DFT results

CaHfCu4Al2 (P-6m2) | r²SCAN | volume: 16.5 Å³ per atom
Mg₄SSe₂Te (R3m, no. 160) | PET-OMat-S (machine-learned potential) | volume: 27.7 Å³ per atom
Li2MgGeSe4 (I-4) | r²SCAN+SOC | volume: 24.4 Å³ per atom
AlGaIn₂P₄ (Pm, no. 6), uniaxial strain ∥ [010]: -2% | GGA-PBEsol | volume: 22.5 Å³ per atom
CsAgO2 (C2/c) | SevenNet-l3i5+D3(BJ) (machine-learned potential) | volume: 24.6 Å³ per atom
ZnMn₂Au (I-4m2, no. 119) | MACE-MPA-0 (machine-learned potential) (remark: not the ground state) | volume: 14.9 Å³ per atom
hexagonal La₂O₃, uniaxial strain ∥ [1-100]: +0.75% | r²SCAN+SOC | volume: 16.4 Å³ per atom [expt.: unstrained La2O3 (Ia-3): volume 18.62 Å³/atom (diffraction)]
MgSO₄ (I-4, no. 82), uniaxial strain ∥ [001]: -0.5% | r²SCAN | volume: 16.9 Å³ per atom [expt.: unstrained MgSO4 (Pnma): volume 11.30 Å³/atom (4 K, diffraction)]
WMgO₄ (Cmcm, no. 63) | GGA-PBEsol | volume: 13.3 Å³ per atom [expt.: WMgO4 (P2/c): volume 10.98 Å³/atom (diffraction)]
Mn2CoAl (F-43m), -1.5% biaxial strain in the (110) plane | HSE (remark: doubtful: the run may have ended in a false, metastable or unconverged electronic or spin state) | volume: 12.9 Å³ per atom
Cs3KAg2P2 (Pm) | vdW-DF | volume: 35.9 Å³ per atom
GaB₃PAs₃ (Cm, no. 8) | SCAN+rVV10 | volume: 15.0 Å³ per atom
YScAu2Ge2 (P3m1), -0.8% biaxial strain in the (0001) plane | GGA-PBEsol | volume: 19.1 Å³ per atom
Ni₂Lu₂GeSi (P-6m2, no. 187) | GGA-PBEsol | volume: 16.3 Å³ per atom
SnPbSeTe (R3m, no. 160) | DFT-LDA | volume: 28.7 Å³ per atom
InTl₂KF₄ (Pm, no. 6) | AM05 | volume: 21.9 Å³ per atom
AlGaLi₂Se₂S₂ (C2, no. 5) | r²SCAN | volume: 21.2 Å³ per atom
CuNiSr₂ (R3m, no. 160) | GGA-PBEsol | volume: 28.8 Å³ per atom
Cd₂Au₂YMg (P-3m1, no. 164), under biaxial strain of +1.5% in the (0001) plane | DFT-LDA | volume: 20.0 Å³ per atom
InHgRbF₆ (P312, no. 149) | SevenNet-l3i5 (machine-learned potential) | volume: 20.6 Å³ per atom
HfPb₂Se₄ (I4/mmm, no. 139) | HSE | volume: 29.0 Å³ per atom
Cu₂BeCl₄ (I-42m, no. 121), at 16 gigapascals | PET-OMat-S (machine-learned potential) | volume: 15.5 Å³ per atom
Y2Hf2O7 (C2/m) | r²SCAN | volume: 16.2 Å³ per atom
CuBS2 (I-42d), +1% biaxial strain in the (110) plane | r²SCAN | volume: 14.3 Å³ per atom
KHF₂ (R-3m, no. 166) | DFT-LDA | volume: 15.7 Å³ per atom [expt.: KHF2 (I4/mcm): volume 13.68 Å³/atom (diffraction)]
SnPbSe2 (P63mc) | optB88-vdW (remark: doubtful: it relaxed to a cell whose proportions differ from the given one's by over 8%) | volume: 35.1 Å³ per atom
ZnO (P3m1) | PET-OMat-S+D3(BJ) (machine-learned potential) | volume: 12.1 Å³ per atom [expt.: ZnO (P63mc): volume 11.90 Å³/atom (298 K, diffraction)]
Al₂AgO₃I (Cm, no. 8) | HSE12 | volume: 16.1 Å³ per atom
CV₂ (P-3m1, no. 164), uniaxial strain ∥ [11-20]: -2.4% | HISS | volume: 10.2 Å³ per atom [expt.: unstrained CV2 (Pbcn): volume 10.99 Å³/atom (diffraction)]
LaGeN₂F (Cmcm, no. 63) | r²SCAN | volume: 15.9 Å³ per atom
NbYO₄ (P2/c, no. 13) | PET-OMAD-S (machine-learned potential) | volume: 12.0 Å³ per atom [expt.: NbYO4 (C2/c): volume 12.22 Å³/atom (diffraction)]
Ge₃Si₂C (I-4m2, no. 119), at 5 gigapascals | DFT-LDA | volume: 16.9 Å³ per atom